Calculated properties

crystal  symmetry  method  atomic volume [Å³/atom]  measured
thorium diarsenide  P2_1/m, #11  r2SCAN meta-GGA  25  ThAs2 (P4/nmm): volume = 23.86 Å³/atom (diffraction)
GaMg2AgS4  I-42m, #121  r2SCANh  22  -